Computed values

Pd$_7$AuIn$_4$ in Cm, intermediate defect pair by r²SCAN -> lattice constant a 11.38 angstrom, lattice constant b 8.463 angstrom, cell length c 10.02 angstrom, closest separation of the Au atom pair 3.634 angstrom
MgCd$_2$Zn$_3$Se$_6$ in Cm by r²SCAN -> lattice constant a 15.44 angstrom, lattice constant b 4.130 angstrom, cell length c 9.860 angstrom
CdHg$_2$Se$_3$ in Cc, substitutional Zn on the Hg site (site 2 of 2), site fraction 1/12 by r²SCAN -> lattice constant a 7.512 angstrom, lattice constant b 13.02 angstrom, cell length c 7.521 angstrom, average distance from the dopant site to its 4 nearest neighbors 2.479 angstrom, relative variation of the volume per atom -1.464 %
rhombohedral perovskite LaAlO$_3$, substitutional Sn on the Al site, site fraction 1/8 by r²SCAN -> lattice constant a 5.424 angstrom, cell length c 13.24 angstrom, average distance from the dopant site to its 6 nearest neighbors 2.006 angstrom, relative variation of the volume per atom 3.115 %
ScNiSi3 in Cmmm by r²SCAN -> lattice constant a 3.832 angstrom, lattice constant b 20.61 angstrom, cell length c 3.821 angstrom, ρ 4.136 g/cc, average nearest-neighbour interatomic distance 2.340 angstrom, closest atom–atom distance 2.180 angstrom [measured: ScNiSi3 (Amm2): density 4.09 g/cm³ (measured density)]
Fe$_7$Ga$_3$ in P-1, substitutional Zn on the Ga site (next to 12 Fe), site fraction 1/9 by GGA-PBEsol -> lattice constant a 3.649 angstrom, lattice constant b 5.090 angstrom, cell length c 6.755 angstrom, average distance from the dopant site to its 12 nearest neighbors 2.545 angstrom, relative variation of the volume per atom -0.146 %
K$_2$CdGeO$_4$ in I-4 by r²SCAN -> lattice constant a 5.928 angstrom, cell length c 7.544 angstrom, ρ 4.099 g/cc, average nearest-neighbour interatomic distance 2.060 angstrom, closest atom–atom distance 1.766 angstrom
Cr$_3$C$_2$ in R-3c, substitutional vanadium on the Cr site, site fraction 1/24 by r²SCAN -> lattice constant a 4.875 angstrom, cell length c 13.60 angstrom, average distance from the dopant site to its 4 nearest neighbors 2.024 angstrom, relative variation of the volume per atom 0.405 %
MgCdZnS$_3$ in Cm by r²SCAN -> lattice constant a 13.23 angstrom, lattice constant b 3.973 angstrom, cell length c 5.657 angstrom
KRuO$_3$ in R-3m, substitutional Ir on the Ru site, site fraction 1/8 by r²SCAN -> lattice constant a 5.369 angstrom, cell length c 17.10 angstrom, average distance from the dopant site to its 6 nearest neighbors 1.962 angstrom, relative variation of the volume per atom 0.334 %
IrCoGe$_2$ in P4/mmm by GGA-PBEsol -> lattice constant a 2.900 angstrom, cell length c 6.265 angstrom, ρ 12.49 g/cc, average nearest-neighbour interatomic distance 2.546 angstrom, closest atom–atom distance 2.510 angstrom
AgCdGaTe$_3$ in Cm, substitutional Au on the Ag site, site fraction 1/6 by r²SCAN -> lattice constant a 14.89 angstrom, lattice constant b 4.466 angstrom, cell length c 6.447 angstrom, average distance from the dopant site to its 4 nearest neighbors 2.746 angstrom, relative variation of the volume per atom -0.244 %
NaAlSi in P4/nmm by r²SCAN -> lattice constant a 4.107 angstrom, cell length c 7.310 angstrom, ρ 2.102 g/cc, average nearest-neighbour interatomic distance 2.742 angstrom, closest atom–atom distance 2.557 angstrom [measured: a = 4.135, c = 7.379 Å (diffraction)]
TlGeI$_3$ in Pnma, substitutional Mg on the Tl site, site fraction 1/8 by r²SCAN -> lattice constant a 10.29 angstrom, lattice constant b 4.535 angstrom, cell length c 16.41 angstrom, relative variation of the volume per atom 1.931 %
Magnéli phase Ti6O11 in P-1, Cl substituting for O (site 3 of 11), 1 in 22 by r²SCAN -> lattice constant a 5.634 angstrom, lattice constant b 7.322 angstrom, cell length c 9.722 angstrom, average distance from the dopant site to its 3 nearest neighbors 2.354 angstrom, relative variation of the volume per atom 3.818 %
PdCu2Al3 in P4/mmm by r²SCAN -> lattice constant a 3.021 angstrom, cell length c 8.780 angstrom, ρ 6.518 g/cc, average nearest-neighbour interatomic distance 2.578 angstrom, mean nearest-neighbour (NN) distance of palladium for a coordination number of 14 2.788 angstrom